* TiHCl2 (C2/m, monoclinic): r2SCAN+U maximum local magnetic moment 0.65 μ_B, volume magnetization μ0M 0.00 T, min(E_non-FM) − EFM -42 meV per magnetic atom
* LaBiMn2O6 (Cc, monoclinic): r2SCAN+U total magnetic moment per atom 0.80 Bohr magnetons per atom
* CsBe2(BO3)F2 (R32, rhombohedral): HSE calculated lowest direct bandgap 7.84 eV [lab value: optical gap = 8.23 eV (UV absorption edge)]
* CaReO3 (Pnma, orthorhombic), transition: Néel: r2SCAN linear response, mean field T_N^MFA (linear response) 1064 K